{"compound": "Zn2Mn3O8", "space_group": "P63mc", "system": "copper dopant on a zinc site (6-fold site), site fraction 1/4", "method": "PBE+U", "remark": "doubtful", "total spin moment ms of the cell [μ_B]": 17, "maximum local spin moment [μ_B]": 3.175}
{"compound": "ReWS4", "space_group": "Pm", "method": "MS2", "density of states within about 0.2 eV of the Fermi energy [states/eV per atom]": 0.441}
{"compound": "Ag2PdO2", "space_group": "Immm", "system": "(100) facet, film 9.2 angstroms in thickness", "method": "PBE+D2", "remark": "doubtful: it includes the strain energy of another functional's geometry", "specific surface energy [J m-2]": 1.59}
{"compound": "ordered GaAs0.8Sb0.2", "space_group": "Cm", "system": "neutral antimony antisite on the arsenic site (site 2 of 4), 30 atoms per supercell, pure elements as reference", "method": "PET-OMat-S+D3(BJ) (machine-learned potential)", "defect formation energy [eV]": 0.50}
{"compound": "dhcp Co", "space_group": "P63/mmc", "system": "(0001) surface, 13.9 Å film", "measured": "Co (hcp, P63/mmc): work function = 5.1 eV ((0001) face, 300 K, photoemission)", "method": "LDA", "work function [eV]": 5.37}
{"compound": "lautite (CuAsS)", "space_group": "Pnma", "system": "(001) surface, 10.7 Å film", "method": "LDA", "remark": "doubtful: it includes the strain energy of another functional's geometry", "specific surface energy [J m-2]": 1.29}
{"compound": "Nb2WCN2", "space_group": "P3m1", "system": "neutral N-on-C antisite, 24-atom cell", "method": "PBEsol", "mean outward displacement of first-shell atoms from the defect site [Å]": 0.002, "maximum host-atom displacement Δr_max [Å]": 0.010}
{"compound": "Ti3CN2", "space_group": "I4/mmm", "system": "(001) facet, film 19.1 angstroms in thickness", "method": "r2SCAN+rVV10", "work function [eV]": 3.00}
{"compound": "ordered In0.8Ga0.2As0.4Sb0.6", "space_group": "Cm", "system": "(010) facet, film 8.9 angstroms in thickness", "method": "PBEsol+D3", "IP [eV]": 4.62}
{"compound": "BN (boron nitride)", "space_group": "P-6m2", "measured": "optical gap = 6.04 eV (deep-UV cryogenic micro-photoluminescence of the exciton)", "method": "LDA", "calculated band gap Eg [eV]": 4.19}
{"compound": "LaYV2O8", "space_group": "I-4m2", "method": "LDA", "cell volume per atom [Å³ per atom]": 13.7}
{"compound": "K2PtSi2", "space_group": "P-3m1", "system": "(11-20) facet, film 5.7 angstroms in thickness", "method": "HSE06", "remark": "doubtful: the cells may differ in a second way, such as a distortion that only some of them made, so their differences needn't come from the stated change", "calculated band gap Eg [eV]": 0.77}
{"compound": "Ba2SrSi6N2O12", "space_group": "P3", "method": "PBEsol", "cell volume per atom [Å³ per atom]": 13.3}
{"compound": "ordered Si0.5Sn0.5", "space_group": "R3m", "system": "phosphorus dopant on a silicon site (next to 4 Sn), doped with 6.25% phosphorus", "method": "PBE", "unit cell dimension a [Å]": 4.276, "c-axis lattice parameter [Å]": 42.32, "average distance from the dopant site to its 4 nearest neighbors [Å]": 2.653, "relative variation of the volume per atom [%]": 0.121}
{"compound": "LiAgF4", "space_group": "P21/c", "system": "(001) facet, film 12.1 angstroms in thickness", "method": "PET-MAD-S 1.6 (machine-learned potential)", "specific surface energy [J m-2]": 0.24}
{"compound": "RhTe2 (rhodium ditelluride)", "space_group": "Pnnm", "system": "(100) facet, film 10.8 angstroms in thickness", "method": "PBEsol", "density of states within about 0.2 eV of the Fermi energy [states/eV per atom]": 0.798}
{"compound": "CaMgCo4S8", "space_group": "F-43m", "method": "PET-OMat-S (machine-learned potential)", "B0 [GPa]": 88}
{"compound": "Nb2MoCN2", "space_group": "P-6m2", "system": "(11-20) facet, film 4.4 angstroms in thickness", "method": "rev-vdW-DF2", "density of states within about 0.2 eV of the Fermi energy [states/eV per atom]": 0.786}
{"compound": "SnGeN2", "space_group": "Ima2", "system": "(010) surface, 7.7 Å film", "method": "HSE06@PBE", "IP [eV]": 4.92}
{"compound": "TaMo2", "space_group": "Cmcm", "system": "(001) surface, 6.7 Å film", "method": "PBEsol", "remark": "doubtful", "density of states within about 0.2 eV of the Fermi energy [states/eV per atom]": 1.101}
{"compound": "ordered YGa0.5Al0.5O3", "space_group": "R3", "system": "indium dopant on an yttrium site (site 1 of 2), site fraction 1/8", "method": "PBEsol", "unit cell dimension a [Å]": 5.260, "c-axis lattice parameter [Å]": 14.29, "average distance from the dopant site to its 6 nearest neighbors [Å]": 2.225, "relative variation of the volume per atom [%]": -0.640}
{"compound": "ordered Zr0.2Ti0.8N", "space_group": "C2/m", "system": "(100) facet, film 8.8 angstroms in thickness", "method": "BLYP", "density of states within about 0.2 eV of the Fermi energy [states/eV per atom]": 0.433}
{"compound": "HfTa2C3", "space_group": "Immm", "method": "PBEsol", "cell volume per atom [Å³ per atom]": 11.3}
{"compound": "ordered Al0.4In0.2Ga0.4P0.6As0.4", "space_group": "Cm", "system": "(010) facet, film 6.0 angstroms in thickness", "method": "SevenNet-0 (machine-learned potential)", "specific surface energy [J m-2]": 0.64}
{"compound": "BiSb3Se2Te4", "space_group": "Cm", "system": "(010) surface, 6.3 Å film", "method": "LDA", "IP [eV]": 5.08}
{"compound": "AuAl", "space_group": "Pnma", "system": "(001) facet, film 9.4 angstroms in thickness", "method": "LDA", "remark": "doubtful: it includes the strain energy of another functional's geometry", "specific surface energy [J m-2]": 1.43}
{"compound": "L10 PdAu", "method": "PBEsol", "cell volume per atom [Å³ per atom]": 15.8}
{"compound": "Ge2SbGaTe5", "space_group": "P3m1", "method": "r2SCAN+rVV10", "remark": "doubtful: it includes the strain energy of another functional's geometry", "formation energy per atom [eV per atom]": -0.08}
{"compound": "WSTe", "space_group": "Pm", "method": "PBE+D3(BJ)", "density of states within about 0.4 eV of the Fermi energy [states/eV per atom]": 0.299}
{"compound": "Ir2SbAsS2", "space_group": "P21", "method": "PBE0@PBE", "calculated minimum direct band gap [eV]": 3.068}
{"compound": "Cd4Hg2S3Se3", "space_group": "P3m1", "system": "neutral mercury antisite on the cadmium site (site 2 of 4), supercell of 36 atoms", "method": "r²SCAN", "mean outward displacement of first-shell atoms from the defect site [Å]": 0.021, "maximum host-atom displacement Δr_max [Å]": 0.025}
{"compound": "MnSb2F12", "system": "tin dopant on an antimony site in a sheet, doped with 16.7% tin", "method": "PBEsol+U", "remark": "doubtful", "electron affinity [eV]": 9.14}